Formula & Space group & System & Method & Remark & Result & experiment \\
\hline
Mo₂SeS₃ & - & 2D sheet, uniaxial ε = +2.4% along the shortest lattice translation & DFT-LDA & - & average electron effective mass 0.45 m_0 & - \\
cubic Cd₂AgMg & Fm3̄m & - & PET-OMat-S (machine-learned potential) & without LO-TO splitting & highest phonon wavenumber at q = 0 (without LO–TO splitting) 190 cm⁻¹ & - \\
tetragonal NbTaSe₈ & P422 & - & PET-MAD-S 1.6 (machine-learned potential) & - & E_form -0.59 eV per atom & - \\
rhombohedral copper indium oxide & R3m & - & DFT (PBE) & - & ρ 6.104 g cm⁻³; avg. NN distance r_NN 2.080 Å; cell parameter a 3.481 Å; c-axis length 16.36 Å; average In-site bond length (4 nearest neighbors) 2.137 Å & - \\
orthorhombic LiRb₅S₆ & Amm2 & - & DFT (PBE) & - & average volume per atom 34.9 Å^3/atom & - \\
tetragonal GeSi₃ & P4̄m2 & +1% biaxial strain parallel to (100) & GFN1-xTB (tight binding) & - & minimum optical phonon frequency ω_min at the Γ point (imaginary modes negative) 103.7 cm⁻¹ & - \\
Al2Cu & P4/mmm & - & WC & - & average volume per atom 16.0 Å^3/atom & Al2Cu (I4/mcm): volume 14.96 Å³/atom (diffraction) \\
monoclinic InSc₃N₄ & C2/m & C2/m-ordered, unlike-pair fraction 46% & DFT (PBE) & doubtful: it includes the strain energy of another functional's geometry & E − E(C2/m order, 42% unlike pairs) 7.664 meV/atom & - \\
HfGeO4 & Pmn21 & - & DFT (r2SCAN) & - & calculated energy band gap 2.74 eV & - \\
tetragonal ZrAl₂MgO₆ & P4/mmm & - & mBJ & - & calculated energy band gap 2.69 eV & - \\
orthorhombic MoTiN₂F₄ & Amm2 & - & PW91 & doubtful & average electron effective mass 0.62 m_0 & - \\
trigonal GeSc₃SbSe₇ & P3m1 & - & rVV10 & - & bulk modulus K 39 GPa & - \\
hexagonal MoNb₅N₆ & P6̄m2 & -1% biaxial strain parallel to (0001) & DFT-LDA & - & cell parameter a 2.905 Å; c-axis length 16.48 Å; ρ 8.886 g cm⁻³; avg. NN distance r_NN 2.160 Å; shortest N–neighbor distance in the first coordination shell 2.136 Å; longest N bond length in the first coordination shell 2.185 Å & - \\
tetragonal NbHfSi₂O₈ & P4̄m2 & - & DFT-LDA & doubtful: it includes the strain energy of another functional's geometry & E_form -2.83 eV per atom & - \\
monoclinic Si₃C₂Ge & Cm & pressurized to 6 GPa & GFN1-xTB (tight binding) & - & average volume per atom 13.6 Å^3/atom & - \\
orthorhombic NiFeMn & Imm2 & - & MACE-MPA-0 (machine-learned potential) & - & Hill shear modulus 82.75 GPa; Young's modulus E in the Hill approximation 203.5 GPa; VRH Poisson's ratio 0.230; polycrystalline P-wave velocity 5.324 km s⁻¹; transverse sound velocity v_t of the polycrystalline aggregate 3.154 km s⁻¹; Debye temperature Θ_D from the average sound velocity 463.8 K & NiFeMn (alloy, Fm-3m): shear modulus 76.1 GPa (293 K) \\